Q: What does r²SCAN give for Mg2ScNbO6 (P4/mmm)?
A: The ΔEf is -2.67 eV per atom.

Task: estimate the PBEsol result for Mg3CTe (Pm-3m).
Answer: cell length a 4.460 Å, volumetric mass density 3.979 g/cm3, nearest-neighbor distance averaged over all atoms 2.415 Å, d_min(Mg–first shell) 2.230 Å and largest Mg–ligand distance in the first coordination shell 2.230 Å

Task: estimate the PBEsol result for InBN2 (P3m1).
Answer: V/N 10.3 Å³ per atom

Task: estimate the r2SCAN+rVV10 result for MnFe4Pd5 (P2/m) (on the lattice of MnFe4Ni5).
Answer: electronic DOS in a window of about ±0.2 eV centered on the Fermi energy 0.491 states/eV per atom, spin polarization near the Fermi level -40.34 % and highest spin moment of any atom 3.289 Bohr magnetons

Task: estimate the LDA result for antifluorite potassium hexabromoplatinate(IV) (+3% biaxial strain in the (001) plane, other dimensions held) (remark: without LO-TO splitting).
Answer: highest optical phonon frequency at Γ 243 cm^-1
Experiment gives unstrained K2PtBr6 (cubic, Fm-3m) a highest zone-centre phonon of 251 cm⁻¹ (powder, infrared and INS).

Q: What does EAM (force field) give for FeCoPdNi (Pmmm) (+3% biaxial strain in the (100) plane)?
A: The strain-induced change in total energy is 6.721 meV/atom and the average in-plane stress (tensile positive) is 2.406 GPa.

Task: estimate the AM05 result for Na2HgSn (F-43m).
Answer: electronic DOS in a window of about ±0.2 eV centered on the Fermi energy 0.166 states/eV per atom and mean Fermi speed 7.832 10⁵ m/s

Task: estimate the AM05 result for CuO (P42/mmc) (remark: without LO-TO splitting).
Answer: highest optical phonon frequency at Γ 548 cm^-1
As measured, CuO (monoclinic tenorite, C2/c) has a highest zone-centre phonon of 633.5 cm⁻¹ (powder, in situ Raman).

Q: What does PBE give for Bi5SbAs6 (Cm)?
A: The electronic DOS in a window of about ±0.4 eV centered on the Fermi energy is 0.176 states/eV per atom.

Task: estimate the SevenNet-0 (machine-learned potential) result for cubic SrVO3 (+1% biaxial strain in the (111) plane).
Answer: strain-induced change in total energy 1.745 meV/atom and average in-plane stress (tensile positive) 2.332 GPa

Task: estimate the PBEsol result for Li2Co3TaO8 (R-3m) (remark: doubtful).
Answer: calculated E_gap 0.83 eV

Task: estimate the PET-OMAD-S (machine-learned potential) result for a nanosheet of molybdenum trioxide (MoO3) (+1.5% biaxial strain in its plane).
Answer: strain-induced change in total energy 3.699 meV/atom and mean in-plane 2D stress (positive = tensile) 2.124 N/m

Task: estimate the PBE result for AgBiO2 (Pmc2_1).
Answer: average electron effective mass 0.37 m0

Task: estimate the PBEsol result for Fe2SnGe (P-6m2).
Answer: cell length a 4.981 Å, cell parameter along the c axis 8.697 Å, volumetric mass density 8.079 g/cm3 and nearest-neighbor distance averaged over all atoms 2.509 Å

Task: estimate the LDA result for SnReSe4 (P-6m2).
Answer: electronic DOS in a window of about ±0.2 eV centered on the Fermi energy 0.587 states/eV per atom

Task: estimate the r²SCAN result for B5P3As2 (R3m) (+3% biaxial strain in the (0001) plane, other dimensions held).
Answer: average electron effective mass 0.34 m0

Q: What does LDA give for antiperovskite Na3OCl (-1% biaxial strain in the (001) plane)?
A: The V/N is 16.6 Å³ per atom.
Experiment gives unstrained Na3OCl (Pm-3m) a volume of 18.18 Å³/atom (diffraction).

Q: What does PBE give for hexagonal Ta5Si3 (P63/mcm) (remark: doubtful: it includes the strain energy of another functional's geometry)?
A: The ΔEf is -0.49 eV per atom.
Experiment gives Ta5Si3 (I4/mcm) a formation enthalpy of -76 kcal/mol, or -0.412 eV/atom (298 K).

Task: estimate the PBEsol result for RhAl3 (Pm-3m) (-1% uniaxial strain along [111]).
Answer: cell length a 3.847 Å, volumetric mass density 5.361 g/cm3, nearest-neighbor distance averaged over all atoms 2.708 Å, d_min(Rh–first shell) 2.708 Å, largest Rh–ligand distance in the first coordination shell 2.733 Å and average transverse strain 0.328 %

Q: What does PBE+D3 give for gallium phosphate (GaPO4) (I-4) (remark: doubtful)?
A: The mh* (harmonic average over directions) is 4.852 m0.

Q: What does PBE give for La2YLuO6 (P3m1)?
A: The cell length a is 3.798 Å, the cell parameter along the c axis is 12.06 Å, the volumetric mass density is 7.029 g/cm3, the nearest-neighbor distance averaged over all atoms is 2.316 Å, the d_min(O–first shell) is 2.180 Å and the largest O–ligand distance in the first coordination shell is 3.125 Å.

Task: estimate the rev-vdW-DF2 result for CdCoCl4 (C2/m) (+1.2% biaxial strain in the (100) plane).
Answer: highest spin moment of any atom 2.498 Bohr magnetons, strain-induced change in total energy 1.234 meV/atom and average in-plane stress (tensile positive) 0.960 GPa

Task: estimate the PBE+U result for V2Ni2AgO8 (P2_1/c).
Answer: highest spin moment of any atom 1.790 Bohr magnetons

Q: What does LDA (VWN) give for zinc oxide (ZnO) (F-43m) (+1.5% biaxial strain in the (111) plane)?
A: The calculated minimum direct energy gap is 0.580 eV.
Experimentally, unstrained ZnO (zinc blende, F-43m) has a band gap of 3.27 eV.